Computed values

According to r²SCAN+rVV10, harmonic, Ho₂Cu₄As₅ in I4/mmm, #139 has a lowest optical phonon at Γ (negative if imaginary) by r2SCAN of 53 cm⁻¹, a highest phonon at Γ without the LO shift by r2SCAN of 227 cm⁻¹, a lowest phonon among the waves that double the cell (negative if imaginary) by r2SCAN of 31 cm⁻¹, a most imaginary phonon (negative, or 0 if there is none) by r2SCAN of 0 cm⁻¹, a top of the phonon spectrum by r2SCAN of 244 cm⁻¹ and a mean phonon frequency by r2SCAN of 140 cm⁻¹.

According to r²SCAN, harmonic, TiN has a lowest optical phonon at Γ (negative if imaginary) by r2SCAN of 522 cm⁻¹, a highest phonon at Γ without the LO shift by r2SCAN of 522 cm⁻¹, a lowest phonon among the waves that double the cell (negative if imaginary) by r2SCAN of 187 cm⁻¹, a most imaginary phonon (negative, or 0 if there is none) by r2SCAN of 0 cm⁻¹, a top of the phonon spectrum by r2SCAN of 601 cm⁻¹ and a mean phonon frequency by r2SCAN of 393 cm⁻¹.

According to harmonic phonons (r²SCAN+rVV10, with PBEsol+U's Born charges), Tl₃MnO₄ in P6₃, #173 (element: Tl) has a lowest optical phonon at Γ (negative if imaginary) by r2SCAN of 37 cm⁻¹, a highest phonon at Γ without the LO shift by r2SCAN of 798 cm⁻¹, a lowest phonon among the waves that double the cell (negative if imaginary) by r2SCAN of 17 cm⁻¹, a most imaginary phonon (negative, or 0 if there is none) by r2SCAN of 0 cm⁻¹, a top of the phonon spectrum by r2SCAN of 808 cm⁻¹ and a mean phonon frequency by r2SCAN of 250 cm⁻¹.

According to r²SCAN+rVV10, harmonic, SrGa₂S₄ in Cccm, #66 has a lowest optical phonon at Γ (negative if imaginary) by r2SCAN of 61 cm⁻¹, a highest phonon at Γ without the LO shift by r2SCAN of 410 cm⁻¹, a lowest phonon among the waves that double the cell (negative if imaginary) by r2SCAN of 37 cm⁻¹, a most imaginary phonon (negative, or 0 if there is none) by r2SCAN of 0 cm⁻¹, a top of the phonon spectrum by r2SCAN of 410 cm⁻¹ and a mean phonon frequency by r2SCAN of 211 cm⁻¹.

According to r²SCAN, harmonic, LiPd₆Te in I4/mmm, #139 has a lowest optical phonon at Γ (negative if imaginary) by r2SCAN of 97 cm⁻¹, a highest phonon at Γ without the LO shift by r2SCAN of 366 cm⁻¹, a lowest phonon among the waves that double the cell (negative if imaginary) by r2SCAN of 52 cm⁻¹, a most imaginary phonon (negative, or 0 if there is none) by r2SCAN of 0 cm⁻¹, a top of the phonon spectrum by r2SCAN of 374 cm⁻¹ and a mean phonon frequency by r2SCAN of 154 cm⁻¹.

According to r²SCAN, harmonic, La4As3S in Cmmm (element: S) has a lowest optical phonon at Γ (negative if imaginary) by r2SCAN of 83 cm⁻¹, a highest phonon at Γ without the LO shift by r2SCAN of 210 cm⁻¹, a lowest phonon among the waves that double the cell (negative if imaginary) by r2SCAN of 54 cm⁻¹, a most imaginary phonon (negative, or 0 if there is none) by r2SCAN of 0 cm⁻¹, a top of the phonon spectrum by r2SCAN of 210 cm⁻¹ and a mean phonon frequency by r2SCAN of 132 cm⁻¹.

According to r²SCAN, harmonic, NiAs-type TiSb in P6₃/mmc, #194 has a lowest optical phonon at Γ (negative if imaginary) by r2SCAN of 140 cm⁻¹, a highest phonon at Γ without the LO shift by r2SCAN of 243 cm⁻¹, a lowest phonon among the waves that double the cell (negative if imaginary) by r2SCAN of 50 cm⁻¹, a most imaginary phonon (negative, or 0 if there is none) by r2SCAN of 0 cm⁻¹, a top of the phonon spectrum by r2SCAN of 248 cm⁻¹ and a mean phonon frequency by r2SCAN of 165 cm⁻¹.

According to r²SCAN+rVV10, harmonic, AgCdAlTe₃ in Cm, #8 has a lowest optical phonon at Γ (negative if imaginary) by r2SCAN of 27 cm⁻¹, a highest phonon at Γ without the LO shift by r2SCAN of 332 cm⁻¹, a lowest phonon among the waves that double the cell (negative if imaginary) by r2SCAN of 20 cm⁻¹, a most imaginary phonon (negative, or 0 if there is none) by r2SCAN of 0 cm⁻¹, a top of the phonon spectrum by r2SCAN of 346 cm⁻¹ and a mean phonon frequency by r2SCAN of 129 cm⁻¹.

According to r²SCAN, harmonic, cubic perovskite KTaO₃ has a lowest optical phonon at Γ (negative if imaginary) by r2SCAN of -20 cm⁻¹, a highest phonon at Γ without the LO shift by r2SCAN of 531 cm⁻¹, a lowest phonon among the waves that double the cell (negative if imaginary) by r2SCAN of 42 cm⁻¹, a most imaginary phonon (negative, or 0 if there is none) by r2SCAN of -20 cm⁻¹ and a top of the phonon spectrum by r2SCAN of 929 cm⁻¹. As measured, KTaO3 (Pm-3m) has a highest zone-centre phonon of 543 cm⁻¹ (powder, 300 K, infrared reflectivity).

At the harmonic phonons (r²SCAN, with PBEsol+U's Born charges) level, Zn₂VO₄ in P4₁22, #91 shows a lowest optical phonon at Γ (negative if imaginary) by r2SCAN of 24 cm⁻¹, a highest phonon at Γ without the LO shift by r2SCAN of 709 cm⁻¹, a lowest phonon among the waves that double the cell (negative if imaginary) by r2SCAN of 70 cm⁻¹, a most imaginary phonon (negative, or 0 if there is none) by r2SCAN of 0 cm⁻¹, a top of the phonon spectrum by r2SCAN of 711 cm⁻¹ and a mean phonon frequency by r2SCAN of 338 cm⁻¹.

According to r²SCAN, harmonic, Ca₅Ni₂Sb in I4/mcm, #140 has a lowest optical phonon at Γ (negative if imaginary) by r2SCAN of 74 cm⁻¹, a highest phonon at Γ without the LO shift by r2SCAN of 241 cm⁻¹, a lowest phonon among the waves that double the cell (negative if imaginary) by r2SCAN of 39 cm⁻¹, a most imaginary phonon (negative, or 0 if there is none) by r2SCAN of 0 cm⁻¹, a top of the phonon spectrum by r2SCAN of 241 cm⁻¹ and a mean phonon frequency by r2SCAN of 133 cm⁻¹.

According to r²SCAN, harmonic, Ti₆C₅ in C2/m, #12 (element: C) has a lowest optical phonon at Γ (negative if imaginary) by r2SCAN of 260 cm⁻¹, a highest phonon at Γ without the LO shift by r2SCAN of 725 cm⁻¹, a lowest phonon among the waves that double the cell (negative if imaginary) by r2SCAN of 160 cm⁻¹, a most imaginary phonon (negative, or 0 if there is none) by r2SCAN of 0 cm⁻¹, a top of the phonon spectrum by r2SCAN of 725 cm⁻¹ and a mean phonon frequency by r2SCAN of 431 cm⁻¹.

At the r²SCAN, harmonic level, TiNb2C2 in R-3m shows a lowest optical phonon at Γ (negative if imaginary) by r2SCAN of 123 cm⁻¹, a highest phonon at Γ without the LO shift by r2SCAN of 654 cm⁻¹, a lowest phonon among the waves that double the cell (negative if imaginary) by r2SCAN of 73 cm⁻¹, a most imaginary phonon (negative, or 0 if there is none) by r2SCAN of 0 cm⁻¹, a top of the phonon spectrum by r2SCAN of 679 cm⁻¹ and a mean phonon frequency by r2SCAN of 382 cm⁻¹.

At the r²SCAN+rVV10, harmonic level, TaReSi in P-62m shows a lowest optical phonon at Γ (negative if imaginary) by r2SCAN of 80 cm⁻¹, a highest phonon at Γ without the LO shift by r2SCAN of 474 cm⁻¹, a lowest phonon among the waves that double the cell (negative if imaginary) by r2SCAN of 48 cm⁻¹, a most imaginary phonon (negative, or 0 if there is none) by r2SCAN of 0 cm⁻¹, a top of the phonon spectrum by r2SCAN of 515 cm⁻¹ and a mean phonon frequency by r2SCAN of 219 cm⁻¹.

At the r²SCAN+rVV10, harmonic level, Tb₅SnTe₅ in Cm, #8 (element: Te) shows a lowest optical phonon at Γ (negative if imaginary) by r2SCAN of 59 cm⁻¹, a highest phonon at Γ without the LO shift by r2SCAN of 159 cm⁻¹, a lowest phonon among the waves that double the cell (negative if imaginary) by r2SCAN of 35 cm⁻¹, a most imaginary phonon (negative, or 0 if there is none) by r2SCAN of 0 cm⁻¹, a top of the phonon spectrum by r2SCAN of 161 cm⁻¹ and a mean phonon frequency by r2SCAN of 104 cm⁻¹.

At the r²SCAN, harmonic level, CaFe2O4-type SrY₂O₄ (element: Sr) shows a lowest optical phonon at Γ (negative if imaginary) by r2SCAN of 71 cm⁻¹, a highest phonon at Γ without the LO shift by r2SCAN of 617 cm⁻¹, a lowest phonon among the waves that double the cell (negative if imaginary) by r2SCAN of 45 cm⁻¹, a most imaginary phonon (negative, or 0 if there is none) by r2SCAN of 0 cm⁻¹, a top of the phonon spectrum by r2SCAN of 628 cm⁻¹ and a mean phonon frequency by r2SCAN of 287 cm⁻¹.